formula & space group & method & volume [Å³/atom] & measured \\
\hline
cubic La6Ga2NF & #225 & r²SCAN+rVV10 & 25 & - \\
tetragonal Li2GeMoN4 & #82 & r²SCAN & 12 & - \\
orthorhombic NaCuNpTe3 & #63 & r²SCAN+rVV10 & 29 & - \\
tetragonal MgNiIr2B & #123 & r²SCAN & 13 & - \\
rhombohedral SrCrF6 & #148 & r²SCAN+U & 15 & SrCrF6 (R-3m): volume = 12.52 Å³/atom (diffraction) \\
tetragonal SrAu2 & #141 & r²SCAN & 26 & SrAu2 (Imma): volume = 24.15 Å³/atom (diffraction) \\
orthorhombic NaBaAlF6 & #33 & r²SCAN & 14 & volume = 13.93 Å³/atom (diffraction) \\
orthorhombic Ba2CuGa3 & #25 & r²SCAN & 28 & - \\
Li2SiTe3 & Cmc21 & r²SCAN+rVV10 & 29 & - \\
orthorhombic Sr2Pt8P & #38 & r²SCAN & 19 & - \\
monoclinic Ba3Pd2As4 & #12 & r²SCAN+rVV10 & 26 & - \\
Rb4CaCe3S8 & R-3m & r²SCAN+rVV10 & 29 & - \\
tetragonal Ba2Tb2Cu2Ti2O11 & #123 & r²SCAN+U & 12 & - \\
rhombohedral Na3Cr3SiS8 & #166 & r²SCAN & 19 & - \\
tetragonal NaHg2TcO4 & #119 & r²SCAN+rVV10 & 23 & - \\
TlHgNbBr6 & P-31c & r²SCAN+rVV10 & 35 & - \\
monoclinic K2PbMgO4 & #10 & r²SCAN & 14 & - \\
monoclinic InGa2CrSe6 & #15 & r²SCAN & 24 & - \\
monoclinic BiCm3Ru4O14 & #5 & r²SCAN & 13 & - \\
orthorhombic RbCaPbF7 & #63 & r²SCAN & 17 & - \\
orthorhombic Rb2MgIBr3 & #71 & r²SCAN+rVV10 & 37 & - \\
tetragonal Nb2CoRu5B2 & #127 & r²SCAN & 13 & - \\
tetragonal La7Fe2Zn & #127 & r²SCAN & 31 & - \\
monoclinic Ba5La & #8 & r²SCAN & 60 & - \\